Sc5 Se5 Si1 (#12), (101) surface / r²SCAN / work function: 3.9 eV
Sc6Al2O (Fm-3m), (331) surface / r²SCAN / work function: 3.3 eV
Ag3Au2 (P-1), (122) surface / r²SCAN / work function: 4.7 eV
Pt1 Sn4 (#68), (010) surface / r²SCAN / work function: 4.2 eV; vs experimental value: Pt1 Sn4 (orthorhombic Pt1 Sn4, Ccce): work function 4.7 eV (film, (010) face, photoemission secondary electron cut-off)
Hf3 Mo1 Zn2 (#164), (11-21) surface / r²SCAN / work function: 3.7 eV
Ge4 Pd4 Sc3 (#71), (114) surface / r2SCAN+rVV10 / work function: 4.3 eV
Bi3 Ni2 (#167), (0001) surface, spin polarisation off / r²SCAN / work function: 4.2 eV
Hf2ZnC (Cmcm), (150) surface / r²SCAN / work function: 3.9 eV
Nb3 Ni1 Si3 (#12), (20-1) surface, spin polarisation off / r²SCAN / work function: 4.5 eV
RuIr3 (I4/mmm), (110) surface / r²SCAN / work function: 4.9 eV
O1 Sc4 (#64), (110) surface / PBEsol / work function: 3.4 eV
MnCoB3 (Cmcm), (131) surface / r²SCAN / work function: 5.0 eV
C1 Hf4 N1 (#74), (110) surface / r²SCAN / work function: 3.7 eV
B1 Co1 W1 (#62), (112) surface, spin polarisation off / r²SCAN / work function: 4.9 eV
Ni6 Sc12 Si1 (#204), (110) surface / r²SCAN / work function: 3.6 eV
B3 V2 (#63), (131) surface / r²SCAN / work function: 4.7 eV
Cs6 Hg1 O2 (#162), (0001) surface / r2SCAN+rVV10 / work function: 2.2 eV
L12 TiPd3, (111) surface / r²SCAN / work function: 5.0 eV
B2 Fe7 Sc3 (#166), (10-11) surface / r²SCAN / work function: 3.4 eV
Au1 Zr1 (#63), (010) surface / r2SCAN+rVV10 / work function: 3.5 eV
C1 Nb1 Zr3 (#12), (010) surface / r²SCAN / work function: 3.9 eV
Cu1 Rh2 (#164), (01-12) surface / r²SCAN / work function: 4.7 eV
Ge2 Ni1 Pd1 (#11), (001) surface, spin polarisation off / r²SCAN / work function: 4.4 eV
platinum digermanide (PtGe2) (#225), (110) surface / r²SCAN / work function: 4.7 eV
Co1 Mg1 Ni1 (#74), (110) surface / r²SCAN / work function: 4.1 eV
Zr5Al3C (P63/mcm), (10-10) surface / r²SCAN / work function: 4.6 eV
Ga1 Pt1 Sm1 (#62), (210) surface / r²SCAN / work function: 3.5 eV
N6 Sc8 Zr1 (#148), (2-1-16) surface / r²SCAN / work function: 2.5 eV
LaAgSb2 (P4/nmm), (102) surface / r²SCAN / work function: 3.8 eV
Ba4 O1 Zn1 (#63), (010) surface / r²SCAN / work function: 2.4 eV
Cr8 Rh1 (#139), (301) surface / r²SCAN / work function: 4.7 eV
Al1 In4 Zr5 (#83), (121) surface / r²SCAN / work function: 4.1 eV